Calculated properties

According to DFT-r2SCAN, the magnesium manganese tungsten oxide Mg2MnWO6 (P21/c, monoclinic) (AFM, alternating (001) planes) has a volume per atom of 10.6 Å^3/atom.
According to EAM (force field), TiNiCo2 intermetallic (P4/mmm, tetragonal) (2.5 GPa) has a volume per atom of 12.3 Å^3/atom.
According to DFT-r2SCAN, In5PAs4 (I-4, tetragonal) (3 GPa) has a volume per atom of 26.7 Å^3/atom.
At the HSE06+D3 level, C6Br2N4S2 (P21/c, monoclinic) (6 GPa) shows a volume per atom of 13.3 Å^3/atom.
At the PET-OMAD-S (machine-learned potential) level, Sc5SiSe4S (C2/m, monoclinic) shows a volume per atom of 20.9 Å^3/atom.
At the DFT (LDA) level, Bi4As3Se (Pm, monoclinic) shows a volume per atom of 26.8 Å^3/atom.
At the PET-MAD-S 1.6 (machine-learned potential) level, the cesium mercury zinc arsenide CsHgZn3As3 (Pmm2, orthorhombic) shows a volume per atom of 24.7 Å^3/atom.
When unstrained GaSeBr7 (Pc) is measured, the volume is 33.69 Å³/atom (208 K, diffraction). According to r2SCAN+D3(BJ), GaSeBr7 (Pc, monoclinic) (under uniaxial strain of -1% in the [100] direction) has a volume per atom of 33.6 Å^3/atom.
At the DFT (LDA) level, InGaAl4Sb4P2 (Cm, monoclinic) shows a volume per atom of 26.0 Å^3/atom.
Measurements on unstrained YVO4 (I41/amd) find a volume of 13.28 Å³/atom (diffraction). At the SevenNet-0 (machine-learned potential) level, scheelite-type YVO4 (I41/a) (-4.5% uniaxial strain along [001]) shows a volume per atom of 12.0 Å^3/atom.
Measurements on AgCd2GaS4 (Pmn21) find a volume of 23.30 Å³/atom (293 K, diffraction). At the DFT-PBEsol level, wurtz-stannite AgCd2GaS4 shows a volume per atom of 22.8 Å^3/atom.
According to DFT-r2SCAN, Ba2IrAu intermetallic (R3m, rhombohedral) (+1.2% equibiaxial strain in (0001)) has a volume per atom of 39.5 Å^3/atom.
At the DFT-PBEsol level, YRuPt intermetallic (Imma, orthorhombic) shows a volume per atom of 17.7 Å^3/atom.
According to SevenNet-0 (machine-learned potential), ScGaH4F2 (I4/mmm) has a volume per atom of 13.2 Å^3/atom.
According to DFT-r2SCAN, Ta2WCo9 intermetallic (R3m, rhombohedral) (+1.5% equibiaxial strain in (10-10)) has a volume per atom of 11.7 Å^3/atom.
According to r2SCAN+rVV10, MgHgZn2S3Se (Cm, monoclinic) has a volume per atom of 22.4 Å^3/atom.